Computed values

Measurements on unstrained C (phase not stated) find a band gap of 5.48 eV (extrapolated to 0 K). HSE gives C (space group R-3m) (-4.5% biaxial strain in the (0001) plane) a calculated E_gap of 0.00 eV.
GGA-PBEsol gives MgSiNi3 (space group Pm-3m) a ρ of 5.196 g/cm³, a mean nearest-neighbour distance of 2.263 Å, a unit-cell parameter a of 4.180 Å and an average distance from the Si site to its 6 nearest neighbors of 2.090 Å.
GGA-PBE gives D022 TiAl3 (-2% strain applied along the [110] axis) a density of states N(E) averaged over approximately E_F ± 0.2 eV of 0.419 states/eV per atom, an average Fermi velocity of 4.765 10⁵ m/s, an E_strain of 5.756 meV per atom and a uniaxial stress (tension positive) of -5.597 GPa.
PET-OMAD-S (machine-learned potential) predicts that In2GaSb3 (space group I-4m2) has a formation energy per atom of -0.08 eV atom⁻¹.
GGA-PBEsol predicts that MoCu (space group P4/mmm) has a mean atomic volume of 13.3 Å³ per atom.
As measured, AlAs (F-43m) at ambient pressure has a volume of 22.67 Å³/atom (diffraction). PBE+D3 gives zinc-blende AlAs (space group F-43m) (at 2 GPa) a mean atomic volume of 22.5 Å³ per atom.
r2SCAN+D4 predicts that Ba2N (space group R-3m) (under biaxial strain of -1.2% in the (0001) plane) has a density of states N(E) averaged over approximately E_F ± 0.2 eV of 0.539 states/eV per atom and an average Fermi velocity of 3.066 10⁵ m/s.
Experimentally, unstrained Sb (A7, R-3m) has a density of 6.62 g/cm³. Experimentally, unstrained Sb (R-3m) has a = 4.31, c = 11.279 Å (powder, 298 K). GGA-PBEsol predicts that rhombohedral Sb (space group R-3m) (-1% biaxial strain in the (10-10) plane) has a cell length c of 10.96 Å, a ρ of 6.862 g/cm³, a mean nearest-neighbour distance of 2.916 Å, a distance from antimony to the closest atom in its first coordination shell of 2.916 Å, a longest Sb bond length in the first coordination shell of 3.280 Å and an out-of-plane strain ε_⊥ for the (10-10) orientation of 0.853 %.
GGA-PBEsol gives BeTe (space group F-43m) (+0.5% uniaxial strain along [111]) an isotropic Poisson ratio (VRH) of 0.222, a longitudinal sound velocity v_l (polycrystalline) of 4.739 km s⁻¹, a transverse wave speed c_T in a polycrystalline solid of 2.833 km s⁻¹ and a θ_D from elastic constants of 332.5 K.
GGA-PBEsol gives gamma TiAl (under biaxial strain of +3% in the (001) plane, other dimensions fixed) a ρ_0λ within the basal plane of 8.470 10⁻¹⁶ Ω m², a c-axis resistivity scaling figure of merit (ρ_0λ) of 10.61 10⁻¹⁶ Ω m² and a half-trace of the in-plane stress tensor (compression negative) of 7.112 GPa.
LDA predicts that V (space group Im-3m) (P = 6 GPa) has a density of states N(E) averaged over approximately E_F ± 0.2 eV of 1.704 states/eV per atom and an average Fermi velocity of 4.192 10⁵ m/s.
As measured, BePd (Pm-3m) has a volume of 11.13 Å³/atom (diffraction). r²SCAN predicts that B2 BePd has a mean atomic volume of 11.2 Å³ per atom.